Formula; Space group; System; experimental value; Theory; Atomic volume [Å³ per atom]
PtSSe; Pmn21; -; -; rVV10; 21
NbZrCN; #160; -; -; HSE06 hybrid DFT; 12
TiPdTe4; #164; -; -; r2SCAN meta-GGA; 28
SrCu2O2; I41/amd; -; -; TM; 14
Cs2RbInF4; P2/m; -; -; HSE12s; 25
BiBr3; C2/m; -; volume 36.37 Å³/atom (diffraction); r2SCAN+rVV10; 35
CoPd3Si8; Pm-3m; -; -; AM05; 15
MoNiCu; #107; -; -; r2SCAN meta-GGA; 12
Zr4Sn2CN; P-3m1; -; -; r2SCAN meta-GGA; 18
SrNiLiGa; #160; -; -; DFT (PBEsol); 20
Sn3Pb3Si2; #156; +1% (0001) biaxial strain; -; MS1; 33
Ca3Sb2S4Te2; #166; -1.5% (0001) biaxial strain; -; r2SCAN+D3(BJ); 26
CaZn4Se5; #119; -; -; HSE06 hybrid DFT; 25
monoclinic HfO2; #14; under uniaxial strain of +3% in the [001] direction; unstrained HfO2 (P21/c): volume 11.53 Å³/atom (diffraction); OFR2; 11
In2Ga2AlAs5; R3m; -; -; PET-OMat-S (machine-learned potential); 26
Ti4SiN3; R-3m; -; -; vdW-DF3-opt2; 11
pyrite-type MgSe2; -; -; -; SCAN; 22
SrAg2PbS4; I-42m; +0.75% uniaxial strain along [100]; -; PET-MAD-S 1.6 (machine-learned potential); 24
VRuIrGa; #216; at 1.5 GPa; -; DFT (PBEsol); 13
BaSrSn2N4; #82; under uniaxial strain of +0.5% in the [110] direction; -; PET-MAD-S 1.6 (machine-learned potential); 18
ZnIn2GeN4; #6; -; -; r2SCAN meta-GGA; 14
Nb2AuC; #166; -; -; HSE06 hybrid DFT; 15
IrAl5; #47; -; -; HSE06 hybrid DFT; 15
HgZnTe2; Pmc21; -; -; DFT-LDA; 30
Sr2CdAs2; Cmc21; -; volume 28.52 Å³/atom (150 K, diffraction); SG4; 28
YNiGe; #194; -; -; MS-B86bl; 18
GaAl2P3; #156; -; -; GFN1-xTB (tight binding); 22
As3PTe6; Cm; -; -; rVV10; 30
BAs; #194; -; BAs (F-43m): volume 13.63 Å³/atom (diffraction); MS-PBEl; 12
AgAlSiSe4; #82; -; -; r2SCAN+D3(BJ)+SOC; 24
AlB2-type HfB2; -; -; volume 9.90 Å³/atom (diffraction); DFT (PBEsol); 10
TaNbP2O10; #38; -; -; SevenNet-0 (machine-learned potential); 14